DFT results

Calculations on Co4P3Sr (space group P4/mmm) with DFT (PBEsol) yield a formation energy of -0.80 eV/atom.
With vdW-DF-cx, we obtain for CdMgSe2 (space group Amm2) a volume of 28.2 Å³/atom.
With LDA+SOC, we obtain for Pd2PuSi2 (space group I4/mmm) (under biaxial strain of +1.6% in the (110) plane) a density of states within about 0.4 eV of the Fermi level of 1.348 states/eV per atom, a largest spin moment on one atom of 4.455 μB and a largest orbital moment on one atom, in size of 2.795 μB.
With TPSS, we obtain for MnGa2Se4 (space group I-4) (+1% uniaxial strain along [001]) a calculated band gap of 1.09 eV. As measured, MnGa2Se4 (I-4) has an optical gap of 2.5 eV (at 298 K, from a Tauc plot of absorption, on a single crystal).
Calculations on C16H4Br4N4 (space group P-1) (under biaxial strain of +3.6% in the (100) plane) with r2SCAN+D4 yield a calculated smallest direct gap of 1.774 eV.
With HSEsol, we obtain for B2SbAs (space group Cm) (Cm order with 50% unlike pairs) (remark: doubtful: it includes the strain energy of another functional's geometry) an energy relative to the Cm order with 44% unlike pairs of -5.936 meV/atom.
Calculations on In4AlP4Sb (space group Imm2) (at 4 GPa) with MGGAC yield an electron effective mass of 0.21 m_e.
With hybrid DFT (HSE06), we obtain for LaPb2Ru2Sr (space group P4mm) a calculated band gap of 0.00 eV.
With r2SCAN+D3(BJ), we obtain for Br6C6 (space group P2_1/c) (under biaxial strain of +0.75% in the (100) plane) a calculated smallest direct gap of 2.684 eV.
With r2SCAN+rVV10, we obtain for HfSe2 (space group R-3m) a formation energy of -1.55 eV/atom.
Calculations on Pb4SbBr5 (space group C2/m) (on the lattice of Ba4SbBr5) with DFT (PBEsol) yield an electron effective mass of 0.37 m_e.
Calculations on Hg3AlSn4 (space group Cmmm) (on the lattice of In3AlSn4) with DFT (PBEsol) (remark: doubtful) yield a density of states within about 0.2 eV of the Fermi level of 0.468 states/eV per atom.
Calculations on Hf2TiCrN4 (space group Pmm2) (+1.6% biaxial strain in the (100) plane) with SevenNet-l3i5 (machine-learned potential) yield a volume of 10.8 Å³/atom.
With DFT (PBEsol), we obtain for CuGa2Sc2 (space group Amm2) a formation energy of -0.54 eV/atom.
Calculations on Lu2SSe2 (space group Immm) (uniaxial strain ε = -1% along [001]) with DFT (r2SCAN) yield a calculated band gap of 1.31 eV.
With vdW-DF3-opt2, we obtain for CLiNO (space group R-3) an electron effective mass of 3.01 m_e.
Calculations on AlPu3 (space group P4mm) with hybrid DFT (HSE06) yield a density of states within about 0.4 eV of the Fermi level of 0.654 states/eV per atom and a largest spin moment on one atom of 4.274 μB.
With GW (G0W0 from PBE), we obtain for Sr2AlSbO6 (space group Fm-3m) a calculated smallest direct gap of 4.330 eV.
Calculations on AgCu6 (space group R-3m) with DFT (PBEsol) yield a volume of 12.2 Å³/atom.
With rev-vdW-DF2, we obtain for Nb2O5 (space group P-1) a volume of 13.3 Å³/atom. When Nb2O5 (C2/c) is measured, the volume is 11.91 Å³/atom (diffraction).
Calculations on CaLu2O4 (space group Fd-3m) with DFT (PBEsol) (remark: without LO-TO splitting) yield a highest zone-center phonon of 578 cm-1.
Calculations on BaF6Ni (space group R-3m) ((0001)-plane biaxial strain: +4.5%, cell clamped out of plane) with DFT (r2SCAN) (remark: doubtful) yield an electron effective mass of 2.53 m_e.
With DFT-LDA, we obtain for BiI6MgNa (space group P312) (remark: doubtful) a hole mass (harmonic mean over directions) of 1.165 m_e.
With DFT (r2SCAN), we obtain for NiRu5W2 (space group Amm2) (under biaxial strain of -1% in the (001) plane) a longest distance from Ni to its first shell of neighbours of 2.726 Å and a strain normal to the (001) plane of 0.799 %.
Calculations on AlN4Sc3 (space group P2/m) with DFT (PBEsol) yield a volume of 10.6 Å³/atom.
Calculations on Ge2N2O (space group Cmc2_1) (+3.38% [100]/[010] shear strain) with hybrid DFT (HSE06) yield a calculated band gap of 4.52 eV.
Calculations on GeSnV6 (space group Pm-3) with DFT (PBEsol) yield a Poisson's ratio (Hill average) of 0.382, a longitudinal speed of sound in a polycrystal of 5.805 km/s, a transverse speed of sound in a polycrystal of 2.538 km/s and an elastic Debye temperature of 355.1 K.
With r2SCAN+D3(BJ), we obtain for C7H5Br2NO2 (space group P-1) (uniaxial strain ε = +1.5% along [001]) a calculated band gap of 2.89 eV.
Calculations on BaZrAs2 (space group P63/mmc) (+1% biaxial strain in the (10-10) plane) with DFT (PBEsol) yield a volume of 26.0 Å³/atom.
Calculations on SrTe3 (space group P-421m) with hybrid DFT (HSE06) yield a bulk modulus of 30 GPa.
With hybrid DFT (HSE06), we obtain for N2WZn (space group P6_3mc) (at 10 GPa) a calculated band gap of 0.50 eV.
With TM, we obtain for Ba2LaNbO6 (space group C2/m) (+3% uniaxial strain along [010]) a calculated smallest direct gap of 3.252 eV.